Calculated properties

formula; space group; system; expt.; functional; remark; result
CS2; P4_2/mnm; (001)-plane biaxial strain: +2.25%, cell clamped out of plane; -; mBEEF; -; electron effective mass m* 1.80 m_e
FeNi5Al; P4/mmm; -; -; PBEsol+DMFT; not the ground state; "long-time d-shell moment in the paramagnet (maximum over sites) 2.360 μB; maximum equal-time d-shell moment 2.642 μB"
Ag2InGaS4; P-3m1; -; -; SevenNet-0 (machine-learned potential); -; "Voigt–Reuss–Hill shear modulus 12.25 GPa; Hill Young's modulus E_H 34.36 GPa; c11 71.39 GPa; c12 36.96 GPa; c13 41.45 GPa; c33 202.0 GPa"
Cu6PbWSe8; F-43m; -; -; r²SCAN; -; calculated bandgap 0.0 eV
LiAgAlGaS4; I-4; -; -; PET-OMat-S (machine-learned potential); -; "c44 30.23 GPa; isotropic Poisson ratio (VRH) 0.318; longitudinal sound velocity v_l (polycrystalline) 4.900 km/s; transverse sound velocity v_t of the polycrystalline aggregate 2.533 km/s; Debye temperature Θ_D from the average sound velocity 305.6 K"
Fe5MnSi2; P-4m2; -; -; AM05; -; "DOS within ~0.2 eV of E_F 1.005 states/eV per atom; electron spin polarization in an energy window around E_F 43.30 %; max. atomic spin moment m_s 2.378 μB"
ErIrSi3; I4mm; uniaxial strain ε = +1.6% along [001]; -; GGA-PBEsol; -; "DOS within ~0.2 eV of E_F 1.610 states/eV per atom; electron spin polarization in an energy window around E_F -84.96 %; max. atomic spin moment m_s 2.466 μB; E(ε) − E(0) 2.176 meV atom⁻¹; σ_uniaxial (tensile > 0) 2.706 GPa"
AgAlS2; Ama2; -; AgAlS2 (P3m1): volume 18.14 Å³/atom (diffraction); HSE06; -; mean atomic volume 22 Å³ per atom
MoV2N; P4/nmm; -; -; PET-OMat-S (machine-learned potential); -; "c44 54.37 GPa; isotropic Poisson ratio (VRH) 0.336; longitudinal sound velocity v_l (polycrystalline) 6.897 km/s; transverse sound velocity v_t of the polycrystalline aggregate 3.432 km/s; Debye temperature Θ_D from the average sound velocity 504.6 K"
CaCuAl4Ge2; R-3m; -; -; OFR2; -; DOS within ~0.2 eV of E_F 0.206 states/eV per atom
Ba3TiO5; P-43m; -; -; GGA-PBEsol; -; "isotropic Poisson ratio (VRH) 0.370; longitudinal sound velocity v_l (polycrystalline) 4.487 km/s; transverse sound velocity v_t of the polycrystalline aggregate 2.035 km/s; Debye temperature Θ_D from the average sound velocity 255.6 K"
C5H5NO3S; P2_1/c; -; -; r2SCAN+D3(BJ); -; calculated bandgap 3.1 eV
LiMnBi; P4/nmm; -; -; GGA-PBEsol; not the ground state; minimum optical phonon frequency ω_min at the Γ point (imaginary modes negative) 33.06 1/cm
CsInCl3; Pm-3m; -; -; r²SCAN; -; mean atomic volume 32 Å³ per atom
Ti5Cu3Ru2; P3m1; -; -; PET-OMat-S (machine-learned potential); -; minimum optical phonon frequency ω_min at the Γ point (imaginary modes negative) -37.42 1/cm
B2 MnPd; Pm-3m; (001) plane strained biaxially by +1.2%; -; GGA-PBEsol; "not the ground state; doubtful"; E(ε) − E(0) -3.351 meV atom⁻¹
CSi3; P-4m2; -; -; r²SCAN; -; E_f 0.2 eV per atom
C6H4Br2O2S; Pc; (001) plane strained biaxially by -2%; -; HSE06+D3(BJ); -; electron effective mass m* 0.98 m_e
SrGa2; P6/mmm; +4.5% uniaxial strain along [1-100]; -; GGA-PBEsol; doubtful; E(ε) − E(0) 16.41 meV atom⁻¹
MgZn3Se2Te2; Pmm2; -; -; HSE06; -; calculated smallest valence-to-conduction band gap at the same k-point 2.196 eV
ZrTi2PdNi3P4; Pm; (001) plane strained biaxially by +3%; -; r²SCAN; -; "largest Zr–ligand distance in the first coordination shell 2.977 Å; lattice strain perpendicular to the (001) planes -2.172 %"
SnHg4SeTe4; I4/mmm; -; -; GGA-PBEsol; -; calculated bandgap 0.0 eV
Ni5B2; Cmmm; nonmagnetic calculation; -; LDA; doubtful: it includes the strain energy of another functional's geometry; total energy relative to the FM-initialised calculation -3.63 meV per Ni atom
CCl2F3I; Cmce; uniaxial strain ε = +2.4% along [001]; -; SOGGA11-X; -; calculated smallest valence-to-conduction band gap at the same k-point 5.262 eV